Computed values

Formula & Space group & Case & Theory & Remark & Result & experimental value \\
\hline
SrLiBiTe$_{3}$ & No. 11 & - & r²SCAN & - & formation energy from the elements -1.04 eV/atom & - \\
CaCuO$_{2}$ & No. 63 & P$_\text{O}$ center (3-fold site), 1 out of 16 & PBEsol & - & near-Fermi-level density of states (DOS, window half-width ≈ 0.4 eV) 0.244 states/eV per atom & - \\
Ca$_{4}$MgTe$_{5}$ & No. 166 & - & HSE06 & - & computed direct band gap 3.204 eV & - \\
Ba$_{2}$TlNbO$_{6}$ & No. 148 & neutral Tl$_\text{Ba}$ center, 30 atoms/cell & PBEsol & doubtful: the moment doesn't fit the electron count, so bands are partly filled on this k-mesh & net spin magnetic moment per cell 0.875 Bohr magnetons; highest spin moment of any atom 0.185 Bohr magnetons & - \\
InMnVF6 & P312 & neutral Mn interstitial, 27-atom cell & r²SCAN & - & net spin magnetic moment per cell 28 Bohr magnetons; highest spin moment of any atom 4.504 Bohr magnetons & - \\
WMoS$_{4}$ & No. 35 & two-dimensional crystal, 3-layer & HSE06+D3(BJ) & - & computed energy band gap 1.66 eV & WMoS4 (alloy, P63/mmc): optical gap = 1.87 eV (1 layer, reflectance contrast at room temperature) \\
CaCo$_{6}$Sb$_{4}$ & No. 187 & - & SCAN+rVV10 & - & near-Fermi-level density of states (DOS, window half-width ≈ 0.4 eV) 0.557 states/eV per atom; spin polarization P close to the Fermi level -27.75 %; highest spin moment of any atom 1.260 Bohr magnetons & - \\
HfRh2Zn & P4/mmm & neutral Hf vacancy, 32-atom cell, from the pure elements & rev-vdW-DF2 & doubtful: it includes the strain energy of another functional's geometry & ΔE$_{f}$ 3.98 eV & - \\
FeCo$_{2}$InN & No. 10 & Al$_\text{Co}$ center, 1 out of 12 & r²SCAN & - & a 3.862 Å; lattice constant b 3.849 Å; cell length c 3.882 Å; average nearest-neighbor distance at the 2-coordinate dopant site 1.942 Å; per-atom volume change ΔV/V$_{0}$ 1.065 % & - \\
YScIn$_{2}$N$_{4}$ & No. 12 & neutral Cu$_\text{i}$ center, 32 atoms/cell & HSE06 & - & computed largest E$_{g}$ near the Fermi energy 1.728 eV; computed highest occupied to lowest unoccupied eigenvalue gap 0.000 eV & - \\
orthorhombic LaYO3 & Pnma & - & HSE06 & - & computed largest E$_{g}$ near the Fermi energy 6.323 eV; computed highest occupied to lowest unoccupied eigenvalue gap 6.323 eV & - \\
Rh3Pd & P4/mmm & (110) surface, 3.8 Å film & GAM & - & computed energy band gap 0.00 eV & - \\